At the r²SCAN level, LaPd₃S₄ in Pm3̄n shows a formation energy per atom of -1.12 eV atom⁻¹.

At the r²SCAN level, FeV₂Se₄ in Cm shows a calculated density of 5.85 g cm⁻³, an energy relative to competing phases of 16 meV per atom and a cohesive energy of 4.26 eV atom⁻¹.

At the r²SCAN level, KCuMnSe₂ in Cccm shows a volume per atom of 22.9 Å³ per atom.

According to r²SCAN, Ca₂RhAg in Fm3̄m has a calculated density of 5.51 g cm⁻³, an energy relative to competing phases of 46 meV per atom, a cohesive energy of 3.42 eV atom⁻¹ and a N(E_F) of 0.31 per eV per atom.

At the HSE level, TlTaSe₃ in Pnma shows a calculated band gap of 0.63 eV.

At the r2SCANh level, BaSrCo₂O₅ in Pmmm shows a formation energy per atom of -2.10 eV atom⁻¹.

According to r2SCAN+U, Li₁₁Mn₅SbO₁₈ in C2 has a calculated band gap of 2.73 eV.

At the r²SCAN level, Na4Ir5Pd3B8 in P2 shows a volume per atom of 14.4 Å³ per atom.

According to r2SCAN+U, KMnOF₃ in Pmmm has a calculated density of 3.37 g cm⁻³ and an energy relative to competing phases of 192 meV per atom.

Experiment gives LiSrSb (Pnma) a volume of 27.29 Å³/atom (diffraction). According to r²SCAN, LiSrSb in F4̄3m has a volume per atom of 34.0 Å³ per atom.

According to r²SCAN, Ca₂MnNi₃ in R3̄m has a formation energy per atom of -0.10 eV atom⁻¹.

According to HSE, Ba3Lu2O5Cl2 in I4/mmm has a calculated minimum vertical gap between the valence and conduction bands of 5.18 eV, a calculated density of 6.42 g cm⁻³ and an energy relative to competing phases of -19 meV per atom.

According to r²SCAN, Gd₄Ag₁₅In₅ in R3m has a maximum local magnetic moment of 7.19 μB, a magnetization of 0.70 T, a Fermi-level spin polarization magnitude of 57 % and an energy of the lowest non-ferromagnetic order relative to the ferromagnetic state of 7 meV per magnetic atom.

At the r²SCAN level, Sr₃Fe₃O₈ in Cmmm shows a maximum local magnetic moment of 3.42 μB, a magnetization of 0.00 T, a Fermi-level spin polarization magnitude of 0.0 % and an energy of the lowest non-ferromagnetic order relative to the ferromagnetic state of -47 meV per magnetic atom.

At the r²SCAN level, NbSn₂ in P6₂22 shows a formation energy per atom of -0.08 eV atom⁻¹.

According to r²SCAN, B9O in Cmcm has a magnetic moment of 0.00 μ_B/atom.

At the PBEsol+DMFT at 600 K, paramagnetic level, MnHF in Pmn21 (double counting: following, kelvin: 600) shows a DMFT gap in the paramagnetic phase of 2.6 eV, a largest long-lived local moment along one axis in paramagnetic DMFT of 4.8 μB and a largest DMFT instantaneous local moment m_inst along the spin quantisation axis of 4.81 μB.

According to r2SCAN+rVV10, KNa2TlBr4 in Imma has a Tl s character of the valence band edge of 27 %.

According to PBEsol+DMFT at 600 K, paramagnetic, CsCrCl₃ in C2/c has a largest long-lived local moment along one axis in paramagnetic DMFT of 3.9 μB.

At the GGA-PBE level, KMnI₄ in R3̄ shows a maximum local magnetic moment of 3.76 μB, a magnetization of 0.18 T and an energy of the lowest non-ferromagnetic order relative to the ferromagnetic state of 44 meV per magnetic atom.

According to r2SCAN+U, Tl₂CoPdCl₆ in Fm3̄m has a magnetic moment of 0.10 μ_B/atom.

At the GGA-PBE level, Cs₃BiTe₃ in Cmc2₁ shows a calculated density of 4.09 g cm⁻³, an energy relative to competing phases of 63 meV per atom and a cohesive energy of 2.48 eV atom⁻¹.

At the r²SCAN level, FeIrAs4 in P2/m shows a ferromagnetic stabilization energy at fixed geometry of -0.5 meV per magnetic atom, a shift in FM stabilisation energy relative to antiparallel order for each 1% of volume expansion of -1.09 meV per magnetic atom, a ratio of local moment magnitudes in the ferromagnetic state to those in the antiferromagnetic state of 0.92 and a (V_↑↑ − V_↑↓)/V_↑↓ of -0.12 %.

At the r²SCAN level, B2O3 in I-42d shows a high-frequency dielectric constant ε_∞ (r2SCAN) of 1.64.

As measured, Li2O2 (P63/mmc) has an optical gap of 3.0 eV (powder, 295 K, UV/Vis diffuse reflectance). According to HSE, Li₂O₂ in P4₂/mnm has a calculated band gap of 5.41 eV.

According to r2SCAN+rVV10, Co₂O₂(SO₄)·3H₂O in Cc (spin-restricted) has a calculated minimum vertical gap between the valence and conduction bands of 1.86 eV.

At the r²SCAN level, CsYMgCl₆ in P312 shows a calculated minimum vertical gap between the valence and conduction bands of 5.84 eV.

According to GGA-PBE, TiWB4 in Immm has a volume per atom of 8.6 Å³ per atom.

At the HSE level, Na₂FeTiO₄ in P2/m shows a calculated minimum vertical gap between the valence and conduction bands of 0.88 eV.

According to r²SCAN, Ba5TlGe2 in I4/mcm has a calculated band gap of 0.00 eV.

At the r2SCAN+rVV10 level, Mo₂CF₂ in R3̄m shows a calculated density of 6.97 g cm⁻³, an energy relative to competing phases of 351 meV per atom, a cohesive energy of 5.41 eV atom⁻¹ and a N(E_F) of 0.40 per eV per atom.

At the HSE06+D3 level, K₂PdS₂ in Immm shows a calculated minimum vertical gap between the valence and conduction bands of 2.91 eV and a calculated density of 3.65 g cm⁻³.